Simulation summary

We ran PBE+SOC on ZrSiC2 (R3m) and found that its calculated smallest direct gap is 0.973 eV.

When a 2D form of InGe2SbS5 is calculated with GGA-PBEsol, the calculated smallest direct gap is 0.758 eV.

When SnCl4 (P2/c) (biaxial ε∥ = +1.6%, (001) plane) is calculated with PBE+D3(BJ), the calculated smallest direct gap is 2.341 eV.

We ran BLYP on SnSi2 (P3m1) (on the lattice of GeSi2) and found that its calculated smallest direct gap is 0.269 eV.

We ran HSE on orthorhombic perovskite BaZrS3 and found that its calculated smallest direct gap is 1.598 eV. Measurements on BaZrS3 (Pnma) find a band gap of 1.81 eV (distorted perovskite, ceramic, 300 K, photoluminescence).

When a 2D form of Sc2Sb2SeS3Te2 is calculated with DFT-LDA, the calculated smallest direct gap is 1.443 eV.

We ran HSE06@PBE on SrMgS2 (R-3m) and found that its calculated smallest direct gap is 4.285 eV.

We ran HSE06@PBE on InAl3O6 (R3) and found that its calculated smallest direct gap is 5.251 eV.

We ran HSE on cubic SrTiO3 (Pm-3m) (under uniaxial strain of +1.6% in the [110] direction) and found that its calculated smallest direct gap is 3.518 eV. As measured, unstrained SrTiO3 (cubic perovskite, Pm-3m) has a smallest direct gap of 3.77 eV (single crystal, 300 K, spectroscopic ellipsometry).

We ran GW (G0W0@PBE) on CsAu3AsCl (P3m1) (lattice parameters set to CsAu3PCl values) and found that its calculated smallest direct gap is 1.122 eV.

We ran r²SCAN on K2As2SnS6 (P-3) (under uniaxial strain of +1.5% in the [11-20] direction) and found that its calculated smallest direct gap is 1.947 eV.

We ran r2SCANh on Cu2O (Pn-3m) (+2.4% biaxial strain in the (111) plane, other dimensions held) and found that its calculated smallest direct gap is 1.441 eV. In experiments on unstrained Cu2O (Pn-3m), the band gap is 2.17 eV.

We ran GFN1-xTB (tight binding) on alpha-Si3N4 (biaxial ε∥ = -0.75%, (0001) plane) and found that its calculated smallest direct gap is 4.929 eV. Measurements on unstrained Si3N4 (P31c) find an optical gap of 5.6 eV (powder, diffuse reflectance edge).

We ran HSE06@PBE on MgZnO2 (P3m1) (biaxial ε∥ = +0.8%, (0001) plane) and found that its calculated smallest direct gap is 3.298 eV. In experiments on MgZnO2 (alloy, P63mc), the band gap is 4.5 eV (film).

When HfZrO4 (P-4m2) (biaxial ε∥ = -1.5%, (100) plane) is calculated with GW (G0W0@PBE), the calculated smallest direct gap is 5.914 eV.

We ran r²SCAN on Si5GeN8 (Pm) and found that its calculated smallest direct gap is 4.829 eV.

When galena (PbS) (Fm-3m) is calculated with GGA-PBEsol, the calculated smallest direct gap is 0.195 eV. When PbS (Fm-3m) is measured, the smallest direct gap is 0.41 eV (rocksalt, 300 K, direct).

When a 2D form of Ge2In2S5 is calculated with WC, the calculated smallest direct gap is 0.982 eV.

We ran GGA-PBEsol on GeSi3O8 (Cmmm) (biaxial ε∥ = +1.6%, (001) plane) and found that its calculated smallest direct gap is 3.667 eV.

When Y3In4N7 (C2/m) (on the lattice of Y3Sc4N7) is calculated with mBJ, the calculated smallest direct gap is 2.613 eV.

We ran r²SCAN on Be3Cd2Zn2S7 (R3m) (lattice parameters set to Be3Cd2Zn2Se7 values) and found that its calculated smallest direct gap is 2.069 eV.

When PbSrTi2O6 (P4/mmm) (at 5 GPa) is calculated with revTPSS, the calculated smallest direct gap is 1.616 eV.

We ran HSE06@PBE on Pb2SeTe (P4mm) and found that its calculated smallest direct gap is 0.681 eV. Measurements on PbSe0.5Te0.5 (alloy, Fm-3m) find a band gap of 0.3 eV (300 K, optical gap).

When orthorhombic GeS (Pnma) is calculated with GW (G0W0@PBEsol), the calculated smallest direct gap is 1.732 eV. In experiments on it, the smallest direct gap is 1.7 eV (single crystal, 20 K, photoreflectance).